Calculated properties

Calculations on Ag2GeSe4Zn (I-42m, no. 121) with B3PW91 yield a cell volume per atom of 25.3 A^3/atom.
Calculations on C4Si3Ti (P3m1, no. 156) (P = 5 GPa) with PET-OMAD-S (machine-learned potential) yield a cell volume per atom of 10.7 A^3/atom.
Calculations on LaAg4 (I4/mmm) with DFT (r2SCAN) yield a cell volume per atom of 21.9 A^3/atom.
Calculations on ordered BaCdZn0.5Hg0.5Au2 (C222, no. 21) with hybrid DFT (HSE06) yield a cell volume per atom of 25.7 A^3/atom.
With rVV10, we obtain for Sn3PtS4Se2Te2 (Cm) a cell volume per atom of 25.6 A^3/atom.
With hybrid DFT (HSE06), we obtain for monoclinic wolframite-type CuO4W ((010) plane strained biaxially by +3%) (remark: not the ground state) a cell volume per atom of 11.4 A^3/atom. Experiment gives unstrained CuO4W (P-1) a volume of 11.10 Å³/atom (diffraction).
Calculations on At3Ca5P3Sr (Cm, no. 8) (P = 4.5 GPa) with optPBE-vdW yield a cell volume per atom of 28.8 A^3/atom.
Calculations on Mo2NiRh (Pmmm, no. 47) with DFT-PBEsol yield a cell volume per atom of 13.5 A^3/atom.
Calculations on Au3BMg (Amm2, no. 38) with DFT-PBEsol yield a cell volume per atom of 16.2 A^3/atom.
With r2SCAN-L, we obtain for CoCrSiV (F-43m, no. 216) a cell volume per atom of 11.3 A^3/atom.
With r2SCAN+SOC, we obtain for PtV7 (I4/mmm, no. 139) a cell volume per atom of 13.3 A^3/atom.
Calculations on LaPbO2Br (I4mm) (-1% biaxial strain in the (001) plane) with MACE-MPA-0 (machine-learned potential) yield a cell volume per atom of 22.3 A^3/atom.
With DFT-PBEsol, we obtain for AsCa2ClMg2Se2 (Imm2, no. 44) a cell volume per atom of 23.0 A^3/atom.
With DFT (LDA), we obtain for CGe3PbSi3 (Amm2, no. 38) a cell volume per atom of 18.2 A^3/atom.
With PET-OMat-S (machine-learned potential), we obtain for Al2MnV (F-43m, no. 216) (-3% uniaxial deformation along [110]) a cell volume per atom of 12.9 A^3/atom.
Calculations on ZnHg3SSeTe2 (Cm) with hybrid DFT (HSE06) yield a cell volume per atom of 29.7 A^3/atom.
With DFT (r2SCAN), we obtain for ordered Cs0.5Rb0.5CaSb (P4mm, no. 99) a cell volume per atom of 42.7 A^3/atom.
With DFT (r2SCAN), we obtain for CoGaOsTi (F-43m, no. 216) a cell volume per atom of 13.2 A^3/atom.
Calculations on CdPSb (C2, no. 5) (+0.5% uniaxial deformation along [100]) with B3LYP yield a cell volume per atom of 29.0 A^3/atom.
Calculations on ordered KCuSe0.25S0.75 (Imm2, no. 44) ((010) plane strained biaxially by +2.4%) with PET-OMAD-S+D3(BJ) (machine-learned potential) yield a cell volume per atom of 20.9 A^3/atom.
With PET-OMat-S (machine-learned potential), we obtain for GeTi7 (Pm-3, no. 200) a cell volume per atom of 16.8 A^3/atom.
Calculations on Mn2AlB2 MAB phase (Cmmm) (+3% biaxial strain in the (001) plane) with hybrid DFT (HSE06) (remark: doubtful: it relaxed to a cell whose proportions differ from the given one's by over 8%) yield a cell volume per atom of 10.5 A^3/atom. Experiment gives unstrained Mn2AlB2 (Cmmm) a volume of 9.35 Å³/atom (diffraction).
With vdW-DF3-opt2, we obtain for Ag2Al4CuPt (P3m1, no. 156) a cell volume per atom of 16.0 A^3/atom.
Calculations on Ga2Pd2Sc (P-3m1, no. 164) with DFT (LDA) yield a cell volume per atom of 16.7 A^3/atom.
With DFT (LDA), we obtain for CsAuC2 (P4/mmm) a cell volume per atom of 27.2 A^3/atom.
Calculations on MgSnTe2 (R-3m, no. 166) (P = 1 GPa) with DFT (r2SCAN) yield a cell volume per atom of 28.9 A^3/atom.
Calculations on MoPt (Pmma, no. 51) ((010) plane strained biaxially by -2.4%) with MS-PBEl yield a cell volume per atom of 14.5 A^3/atom.
With hybrid DFT (HSE06), we obtain for BGa3P3Sb (Amm2, no. 38) a cell volume per atom of 19.9 A^3/atom.
With HISS, we obtain for Cu6TaVZn4 (I4/mmm, no. 139) a cell volume per atom of 13.2 A^3/atom.
With MS-B86bl, we obtain for F6ScY (Fm-3m, no. 225) a cell volume per atom of 19.0 A^3/atom.
Calculations on FeV4W (Cmmm, no. 65) with PET-OMat-S (machine-learned potential) yield a cell volume per atom of 13.3 A^3/atom.
With Tersoff (force field), we obtain for Ge (I4/mmm, no. 139) a cell volume per atom of 24.2 A^3/atom. Experiment gives Ge (Fd-3m) a volume of 22.64 Å³/atom (298 K, diffraction).